Simulation summary

formula  symmetry  experiment  theory  shear modulus [GPa]  Young's modulus [GPa]
Zr3Ti2Ge3  P63/mcm  -  DFT (r2SCAN)  86  213
CuGd3O6  P-1  -  DFT (r2SCAN)  59  155
CuTe2Ti  P21/m  -  DFT (r2SCAN)  34  84
Hf2N3Y2  C2/m  -  DFT-PBEsol  113  276
GaSiSe3  P-31m  -  r²SCAN+rVV10  19  50
Sr4Nb5O15  C2/m  -  DFT (r2SCAN)  103  262
PbSi3  P-4m2  -  DFT (r2SCAN)  44  110
Cu2GeSe4  I-42m  -  DFT (r2SCAN)  12  32
LaNiGa2  Cmmm  -  DFT (r2SCAN)  49  125
double perovskite O6SbSr2Y  -  -  DFT (r2SCAN)  78  198
AgInSe3Zn  I-42d  -  r²SCAN+rVV10  17  46
ordered Hf0.5Zr0.5RuH3  Amm2  -  DFT (r2SCAN)  72  188
BiCoZr  F-43m  -  DFT (r2SCAN)  70  178
beta-NaFeO2-type magnesium silicon nitride  -  shear modulus 113 GPa (powder), Young's modulus 281 GPa (powder)  r²SCAN+rVV10  113  283
Hf2PSe2  R-3m  -  DFT (r2SCAN)  25  62
BaMg5Ge2  Immm  -  DFT (r2SCAN)  36  85
Pt15Si8Zn  I-4m2  -  DFT (r2SCAN)  61  167
CrTa2  P42/mnm  -  r²SCAN+rVV10  88  228
Ca2CuGa  P21/m  -  DFT (r2SCAN)  17  44
ordered Zr0.75Ti0.25C  R-3m  -  DFT (r2SCAN)  171  414
OTeZn2  I-42d  -  DFT (r2SCAN)  31  84
Gd2PbRh2  Immm  -  r²SCAN+rVV10  29  80
O16ReZr7  P1  -  DFT (r2SCAN)  87  219
SnTaTi2  Fm-3m  -  DFT (r2SCAN)  47  126
Ni2VAl  Fm-3m  -  DFT (r2SCAN)  64  175
dehydrated dioptase (copper(II) metasilicate)  -  -  r²SCAN+U  35  93
AlY  Cmcm  -  r²SCAN+rVV10  39  97
NiO2Pt  R-3m  -  r²SCAN+U  85  223
In5Na6Sb6Sn  P31m  -  DFT (r2SCAN)  11  28
catamarcaite Cu6GeS8W  -  -  DFT (r2SCAN)  29  75
Y10Sb3Te3  P-62m  -  r²SCAN+rVV10  39  98
AgKTe  Pnma  -  r²SCAN+rVV10  18  47